Q: What does DD-r2SCANH give for Pb incorporated on the Ba sublattice in BaUO4 (barium uranate) (Pbcm) (1 out of 4)?
A: The calculated widest gap near the Fermi level is 4.650 eV and the calculated gap between filled and empty levels is 4.650 eV.

Task: estimate the HSE06 hybrid DFT result for HfZrAs2S2 (C2).
Answer: density of states within about 0.4 eV of the Fermi level 0.126 states/eV per atom

Task: estimate the r2SCAN meta-GGA result for N substituting for O (3-fold site) in CaPt2AuO6 (C2/m) (1 in 18).
Answer: lattice constant a 7.251 Å, lattice constant b 10.29 Å, lattice constant c 3.281 Å, mean distance from the doped site to its 3 nearest neighbours 2.015 Å and change in volume per atom -0.655 %

Q: What does r2SCAN meta-GGA give for an isolated sheet of Nb2Se3 (remark: doubtful)?
A: The work function is 5.33 eV.

Q: What does r2SCAN meta-GGA give for a neutral Ga-on-Rh antisite (8-fold site) in CrRh4Ga3 (R-3m) (32-atom supercell)?
A: The density of states within about 0.4 eV of the Fermi level is 0.467 states/eV per atom, the spin polarisation near the Fermi level is 36.31 %, the net spin moment of the cell is 14.54 μB and the largest spin moment on one atom is 3.253 μB.

Q: What does optB88-vdW give for TaVB3 (Cmcm)?
A: The density of states within about 0.2 eV of the Fermi level is 0.339 states/eV per atom.

Task: estimate the HLE17 result for an isolated sheet of Mo2STe3 (C2/m) (number of layers: 1) (remark: doubtful).
Answer: electron affinity 5.46 eV

Task: estimate the rVV10 result for Sc2S2BrI (Pmm2) (remark: doubtful).
Answer: electron effective mass 1.87 m_e

Q: What does MACE-MPA-0 (machine-learned potential) give for Ba2Au2SnAs (P-6m2)?
A: The elastic constant C44 is 22.36 GPa, the Poisson's ratio (Hill average) is 0.265, the longitudinal speed of sound in a polycrystal is 3.001 km/s, the transverse speed of sound in a polycrystal is 1.696 km/s and the elastic Debye temperature is 179.8 K.

Q: What does r2SCAN+SOC give for Ti3VMoC5 (Cm)?
A: The volume is 9.9 Å³/atom.

Q: What does HSE06 hybrid DFT give for an isolated sheet of PbAt2 (P6_3mc) (layer count 4)?
A: The electron affinity is 3.81 eV.

Q: What does r2SCAN meta-GGA give for Ga4Sb3As (Amm2)?
A: The energy of mixing from GaAs and GaSb in the P42/mnm structure is 23.30 meV/atom.

Q: What does DFT-LDA give for Ti5In2N3 (R-3m)?
A: The density of states within about 0.4 eV of the Fermi level is 0.529 states/eV per atom.

Task: estimate the HISS result for an Al5PSb4(11-20) slab (R3m) (thickness t = 8.5 Å).
Answer: electron affinity 4.02 eV

Task: estimate the r2SCAN meta-GGA result for Fe5PtPd4 (P4/mmm).
Answer: calculated band gap 0.00 eV

Task: estimate the HSE06 hybrid DFT result for Al2NP (Pmc2_1).
Answer: electron effective mass 0.26 m_e

Q: What does EAM (force field) give for a Ta4W2Mo3(10-10) slab (P-3m1) (thickness t = 15.6 Å)?
A: The surface energy is 2.59 J/m2.

Task: estimate the TASK result for a neutral missing Ga atom (site 2 of 3) in InGa6P7 (P1) (28-atom supercell) (remark: doubtful: the moment doesn't fit the electron count, so bands are partly filled on this k-mesh).
Answer: net spin moment of the cell 1.667 μB and largest spin moment on one atom 0.338 μB

In the lab, KO3I (P1) shows an optical gap of 4.02 eV (single crystal, 298 K, optical absorption edge).
Task: estimate the HSE06 hybrid DFT result for KO3I (P2_1/m).
Answer: calculated band gap 4.05 eV

Q: What does r2SCAN meta-GGA give for an InAl4PSb4(100) slab (I-4) (thickness t = 4.8 Å)?
A: The mean distance to the nearest neighbour is 2.635 Å, the distance between the film's outermost nuclei is 3.831 Å and the shortest distance between two atoms is 2.415 Å.

Task: estimate the r2SCAN meta-GGA result for VCu2Ni (I-4m2).
Answer: magnetic moment 0.39 μB/atom

Q: What does r2SCAN+rVV10 give for TlCdFBr2 (P2_1/m)?
A: The calculated smallest direct gap is 3.648 eV.

Q: What does r2SCAN+rVV10 give for neutral interstitial W in 2H-tungsten ditelluride (P6_3/mmc) (24-atom supercell)?
A: The largest shift of a host atom is 1.527 Å.

Task: estimate the DFT (PBEsol) result for a neutral Mo-on-Cu antisite (next to 9 Al and 3 Mo) in NbMoCu2Al8 (P312) (36-atom supercell).
Answer: density of states within about 0.4 eV of the Fermi level 0.542 states/eV per atom

Task: estimate the r2SCAN meta-GGA result for an Y2HfN3(11-20) slab (P-3m1) (thickness t = 10.0 Å).
Answer: calculated band gap 0.00 eV

Q: What does DFT (PBEsol) give for Li substituting for Si (site 1 of 2) in SiO2 (C2/m) (1 in 12) (remark: doubtful: it relaxed to a cell whose proportions differ from the given one's by over 8%)?
A: The substitution energy is 9.46 eV.

Task: estimate the DFT (PBEsol) result for a neutral missing N atom (site 2 of 5) in Ga5AlN5As (Cm) (36-atom supercell).
Answer: density of states within about 0.4 eV of the Fermi level 0.103 states/eV per atom

Q: What does r2SCAN meta-GGA give for FeBiO4 (Cmmm)?
A: The volume is 12.1 Å³/atom.

Q: What does r2SCAN meta-GGA give for a Ru4Ni(110) slab (Immm) (thickness t = 8.6 Å)?
A: The density of states within about 0.2 eV of the Fermi level is 1.348 states/eV per atom.

Q: What does SevenNet-0 (machine-learned potential) give for the (100) surface of Co2Pd2Ni3 (Imm2) (3.9 Å film)?
A: The surface energy is 2.04 J/m2.

Task: estimate the r2SCAN meta-GGA result for Ba2VSe4 (P2_1/m).
Answer: formation energy -1.74 eV/atom

Experimentally, SrCu2As2 (I4/mmm) has a band gap of 0 eV (metallic, no gap).
Q: What does HSE12s give for SrCu2As2 (P4/nmm)?
A: The calculated band gap is 0.00 eV.